Simulation summary

With MS0, we obtain for CuAg3Br4 (No. 215) a hole effective mass m_h* harmonically averaged over directions of 0.843 m₀ and an enthalpy of mixing ΔH_mix from the F-43m end members CuBr and AgBr of 2.991 meV per atom.
With MS2, we obtain for In4AlAsSb4 (R3m) (remark: doubtful: it includes the strain energy of another functional's geometry) a formation energy of -0.11 eV atom⁻¹.
Calculations on TiCoSi (No. 129) (at 5 GPa) with DFT-PBEsol yield a lowest zone-center optical phonon frequency (negative if imaginary) of 174.9 cm-1.
With DD-r2SCANH, we obtain for CuInSnTe3Se (No. 1) a computed band gap of 0.93 eV.
With revTPSS, we obtain for SrZrSb (No. 139) a density of states N(E) averaged over approximately E_F ± 0.2 eV of 0.983 states/eV per atom.
Calculations on CaTlSeI (R3m) with DFT (LDA) (remark: doubtful) yield an effective mass of electrons of 1.37 m₀.
Calculations on BaCd2AuZn (No. 107) (on the lattice of BaMg2AuZn) with DFT-r2SCAN yield an average nearest-neighbor distance ⟨d_NN⟩ of 2.877 Å and a mean distance d_avg of the 8 nearest atoms from the Cd site of 3.046 Å.
With DFT-r2SCAN, we obtain for Ta3Se (No. 223) a computed band gap of 0.00 eV.
Calculations on B7NP6 (No. 119) with DFT-PBEsol yield a K_0 of 182 GPa.
With r2SCAN+D3(BJ)-ATM+SOC, we obtain for Sr2PdAl (No. 160) a density of states N(E) averaged over approximately E_F ± 0.2 eV of 0.794 states/eV per atom and a ⟨v_F⟩ of 4.202 10⁵ m/s.
Calculations on ordered NaAuBaTe0.5Se1.5 (No. 1) with DFT-r2SCAN yield a mean high-frequency relative permittivity of 5.241 and a static refractive index n(0) averaged over directions of 2.289.
With DFT-PBEsol, we obtain for LaMgNi2Ga2 (C2/m) a density of states N(E) averaged over approximately E_F ± 0.4 eV of 0.646 states/eV per atom and a largest normal-mode wavenumber at the simulation cell's Brillouin-zone center of 313.4 cm-1.
Calculations on Be2Cd3STe4 (No. 44) with PBEsol+D3(BJ) yield an effective mass of electrons of 0.12 m₀.
With QSGW, we obtain for LiBSiO4 (No. 82) a computed lowest direct bandgap of 11.55 eV.
With Hartree-Fock, we obtain for cubic trizirconium tetranitride (-2% biaxial strain in the (001) plane) a lowest zone-center optical phonon frequency (negative if imaginary) of 113.9 cm-1.
With DFT-r2SCAN, we obtain for ordered Al0.5In0.5P0.75As0.25 (No. 156) (remark: without LO-TO splitting) a top zone-centre optical mode of 436 cm-1.
Calculations on SrSe2 (No. 15) with DFT-r2SCAN yield a cell volume per atom of 29.4 A^3/atom.
Calculations on Cs4OBrI (No. 107) with DFT-PBEsol yield a cell volume per atom of 43.7 A^3/atom.
Calculations on Ag3GeS4 (No. 121) with DFT-PBEsol yield a lowest zone-center optical phonon frequency (negative if imaginary) of 39.38 cm-1, a phonon-limited basal-plane resistivity at 300 K of 132.3 micro-ohm cm, a phonon resistivity ρ_ph parallel to c at T = 300 K of 139.7 micro-ohm cm, an electron-phonon coupling constant λ of 0.772 and a conduction-electron mean free path at 300 K of 1.979 nm.
As measured, AuSn2 (Pbca) has a band gap of 0 eV (a metal, no gap). Calculations on AuSn2 (No. 225) with DFT-HSE06 yield a computed band gap of 0.00 eV.
Calculations on K2NiF4-type distrontium titanate (+1.5% biaxial strain in the (110) plane) with rigid-ion Morse (force field) yield a strain-induced change in total energy of 4.853 meV per atom and a mean biaxial stress (tension positive) of 3.638 GPa.
Calculations on ordered Cd0.25Zn0.75S (No. 115) with WC yield a cell volume per atom of 20.5 A^3/atom.
As measured, Ti2Pd3 (Cmcm) has a volume of 15.33 Å³/atom (diffraction). Calculations on Ti2Pd3 (C2/m) with DFT-r2SCAN yield a cell volume per atom of 15.2 A^3/atom.
Calculations on BaZnGa3 (No. 119) with DFT-r2SCAN yield a density of states N(E) averaged over approximately E_F ± 0.2 eV of 0.332 states/eV per atom, an orientationally averaged unscreened plasma frequency of 4.965 eV, an intraband plasma energy for polarisation parallel to the basal plane of 5.245 eV, a ħω_p,c of 4.352 eV, a ρ × λ (directional average) of 16.18 10⁻¹⁶ Ω m² and a ρλ figure of merit for basal-plane transport of 14.52 10⁻¹⁶ Ω m².
With PET-OMat-S (machine-learned potential), we obtain for LuNbSi (No. 129) (on the lattice of YNbSi) (remark: without LO-TO splitting) a top zone-centre optical mode of 286 cm-1.
Calculations on AgInSn (No. 131) with DFT-r2SCAN yield a bulk resistivity × MFP, c direction of 11.72 10⁻¹⁶ Ω m².
Calculations on TiMo (No. 65) with DFT-HSE06 yield a density of states N(E) averaged over approximately E_F ± 0.2 eV of 0.827 states/eV per atom and a ⟨v_F⟩ of 5.838 10⁵ m/s.
With DFT-r2SCAN, we obtain for SnSi5C6 (No. 25) (remark: without LO-TO splitting) a top zone-centre optical mode of 898 cm-1.
With DFT-r2SCAN, we obtain for K3ScBr6 (No. 12) (remark: doubtful) a hole effective mass m_h* harmonically averaged over directions of 5.205 m₀.
With DFT-PBEsol, we obtain for CaLaIrCu (No. 38) a bulk resistivity at room temperature of 24.4 micro-ohm cm.
With LC-ωPBE, we obtain for Rb2SrCdCl6 (No. 225) (on the lattice of Cs2SrCdCl6) a computed lowest direct bandgap of 11.11 eV.
Calculations on LaTi2CoIr (No. 63) with BLYP (remark: doubtful: it includes the strain energy of another functional's geometry) yield a formation energy of -0.66 eV atom⁻¹.